DFT results

Task: estimate the GGA-PBEsol result for FeTi2S4 [C2/m] (+2% biaxial strain in the (001) plane).
Answer: lattice constant a 12.48 Å, lattice constant b 3.385 Å, lattice constant c 5.639 Å, density 4.403 g/cm³, mean distance to the nearest neighbour 2.306 Å and shortest distance from S to its first shell of neighbours 2.241 Å
Experimentally, Fe0.5TiS2 (monoclinic Cr3S4-type, C2/m) has a = 5.95, b = 3.421, c = 11.497 Å (300 K, I12/m1 setting, powder X-ray diffraction, on the paper's own axes). Experimentally, unstrained FeTi2S4 (heideite, C2/m) has a density of 3.95 g/cm³.

Q: What does r²SCAN+D3(BJ) give for ordered MoS₀.₂₅Se₁.₇₅ [P3m1]?
A: The lattice constant a is 3.285 Å, the lattice constant c is 25.84 Å, the density is 6.662 g/cm³ and the mean distance to the nearest neighbour is 2.506 Å.

Task: estimate the GGA-PBE result for SnGeSiN₄ [Pm] (+2% biaxial strain in the (001) plane).
Answer: lattice constant a 8.370 Å, lattice constant b 3.209 Å, lattice constant c 8.211 Å, density 4.798 g/cm³, mean distance to the nearest neighbour 1.834 Å and shortest distance from Sn to its first shell of neighbours 2.003 Å

Task: estimate the GGA-PBE result for Ni [Fm3̄m].
Answer: lattice constant a 3.519 Å
When Ni (Fm-3m) is measured, a = 3.52 Å.

Task: estimate the r²SCAN result for PbHgO₃ [R32] (+2% biaxial strain in the (0001) plane).
Answer: lattice constant a 5.959 Å, lattice constant c 14.53 Å, density 10.16 g/cm³, mean distance to the nearest neighbour 2.229 Å, shortest distance from Hg to its first shell of neighbours 2.285 Å and longest distance from Hg to its first shell of neighbours 2.285 Å

Task: estimate the DFT-LDA result for Ta₂Si₂CGe₃ [Cmm2] (remark: doubtful: the cell's symmetry or starting geometry may have kept it from a lower structure).
Answer: lattice constant a 8.508 Å, lattice constant b 16.11 Å, lattice constant c 3.659 Å, density 8.582 g/cm³, mean distance to the nearest neighbour 2.267 Å and shortest distance from Ge to its first shell of neighbours 2.412 Å

Q: What does GGA-PBEsol give for ZnGaInO₄ [R3m]?
A: The lattice constant a is 3.315 Å, the lattice constant c is 25.75 Å, the density is 6.382 g/cm³, the mean distance to the nearest neighbour is 1.982 Å, the shortest distance from O to its first shell of neighbours is 1.914 Å and the longest distance from O to its first shell of neighbours is 2.194 Å.
When ZnGaInO4 (R-3m) is measured, the density is 6.1 g/cm³ (single crystal, epitaxial film, X-ray reflectivity).

Task: estimate the GGA-PBEsol result for SnGaIn₂Ti₁₂ [P6̄m2].
Answer: lattice constant a 5.787 Å, lattice constant c 9.383 Å, density 6.057 g/cm³ and mean distance to the nearest neighbour 2.850 Å

Q: What does GGA-PBEsol give for ordered AlAs₀.₂₅Sb₀.₇₅ [Cm] (+0.75% biaxial strain in the (010) plane)?
A: The lattice constant a is 14.28 Å, the lattice constant b is 4.259 Å, the lattice constant c is 7.457 Å, the density is 4.077 g/cm³, the mean distance to the nearest neighbour is 2.579 Å and the shortest distance from Al to its first shell of neighbours is 2.488 Å.

Task: estimate the GGA-PBEsol result for BaPb [Cmcm] (+1.6% biaxial strain in the (001) plane).
Answer: lattice constant a 5.393 Å, lattice constant b 12.87 Å, lattice constant c 4.744 Å, density 6.947 g/cm³, mean distance to the nearest neighbour 3.383 Å and shortest distance from Pb to its first shell of neighbours 3.103 Å
Experimentally, BaPb (Cmcm) has a = 5.29, b = 12.6, c = 4.78 Å (on the paper's own axes).

Q: What does rev-vdW-DF2 give for 2H-PbI₂ [P3̄m1]?
A: The lattice constant a is 4.572 Å, the lattice constant c is 7.025 Å, the density is 6.021 g/cm³ and the mean distance to the nearest neighbour is 3.250 Å.
When it is measured, a = 4.56, c = 6.98 Å (2H) and the density is 6.2 g/cm³ (hexagonal, layered).

Task: estimate the GGA-PBE result for Al₄AuPd [R3̄m] (at 7.5 GPa).
Answer: lattice constant a 4.150 Å, lattice constant c 20.48 Å, density 6.710 g/cm³, mean distance to the nearest neighbour 2.516 Å, shortest distance from Al to its first shell of neighbours 2.492 Å and longest distance from Al to its first shell of neighbours 2.930 Å